DFT results

We ran r²SCAN on hexagonal perovskite CsMgCl₃ and found that its incompressibility is 17 GPa.
We ran r²SCAN on millerite (NiS) and found that its incompressibility is 77 GPa. Measurements on it find a bulk modulus of 111 GPa (single crystal, single-crystal X-ray diffraction to 34.7 GPa).
We ran r²SCAN on Rh₂FeIn in P4/mmm and found that its incompressibility is 192 GPa.
We ran r²SCAN on Fe2Co4GaSi in P4/mmm and found that its incompressibility is 222 GPa.
We ran r2SCAN+rVV10 on BiCrO3 in R3c and found that its incompressibility is 148 GPa.
When CaLaCo₂N₂ in P-4m2 is calculated with r²SCAN, the incompressibility is 118 GPa.
We ran r²SCAN on Co₃GaGe₃ in P-1 and found that its incompressibility is 141 GPa.
We ran r²SCAN on CuCr₃S₅ in Pna2₁ and found that its incompressibility is 87 GPa.
When Ti₉Mn₉Al₂ in P4₂/m is calculated with GGA-PBEsol, the incompressibility is 173 GPa.
We ran r²SCAN on VMnH₄ in I4₁/amd and found that its incompressibility is 102 GPa.
When RbK₃Na₂Al₂H₁₂ in P4/nmm is calculated with r²SCAN, the incompressibility is 29 GPa.
When epsilon-Fe₂O₃ is calculated with r2SCAN+U, the incompressibility is 185 GPa. When Fe2O3 (epsilon, orthorhombic, Pna21) is measured, the bulk modulus is 173 GPa (nanostructure, synchrotron powder XRD in diamond anvil cell).
We ran r²SCAN on NiSbAs in Cc and found that its incompressibility is 72 GPa.
We ran r2SCAN+U on Ti₅O₈ in Cmcm and found that its incompressibility is 144 GPa.
When Fe₃BeSi₂ in P-3m1 is calculated with GGA-PBEsol, the incompressibility is 252 GPa.
We ran r2SCAN+rVV10 on BaSn₂Sb₂ in P6₃/mmc and found that its incompressibility is 39 GPa.
When ZnAl₂Se₄ in P-42c is calculated with r²SCAN, the incompressibility is 16 GPa. When ZnAl2Se4 (defect chalcopyrite, I-4) is measured, the bulk modulus is 43.7 GPa (second-order Birch-Murnaghan fit, high-pressure X-ray diffraction).
When TiCr₃Al₂ in P-3m1 is calculated with r²SCAN, the incompressibility is 106 GPa.
When Fe₅Co₂Al₇ in C2/m is calculated with r²SCAN, the incompressibility is 147 GPa.
When Mn₇Se₈ in C2/m is calculated with r²SCAN, the incompressibility is 55 GPa.
We ran r²SCAN on Co6Ni2B in P4/mmm and found that its incompressibility is 196 GPa.
When Ba₂NiThO₆ in Fm-3m is calculated with r²SCAN, the incompressibility is 149 GPa.
We ran r2SCAN+rVV10 on CdInBiTe in P2/m and found that its incompressibility is 27 GPa.
We ran r2SCAN+U+rVV10 on Pb₄Fe₃InO₄(BO₃)₄ in P-1 and found that its incompressibility is 79 GPa.
When CuZnIn in Imma is calculated with r2SCAN+rVV10, the incompressibility is 95 GPa.
When MnCoRhSb in F-43m is calculated with r²SCAN, the incompressibility is 173 GPa.
When NaNi₃O₆ in I4₁/amd is calculated with r2SCAN+U+rVV10, the incompressibility is 142 GPa.
When Li₂FeF₄ in Pbam is calculated with r2SCAN+U, the incompressibility is 72 GPa.
When A-type Y₂O₃ is calculated with r²SCAN, the incompressibility is 151 GPa. As measured, Y2O3 (Ia-3) has a bulk modulus of 145 GPa.
We ran r2SCAN+U+rVV10 on HfMoCl8 in P2 and found that its incompressibility is 14 GPa.
When Ti3NbC4 in Cmmm is calculated with r²SCAN, the incompressibility is 276 GPa.
We ran r²SCAN on SrMn₂ScAsO₃ in I4mm and found that its incompressibility is 96 GPa.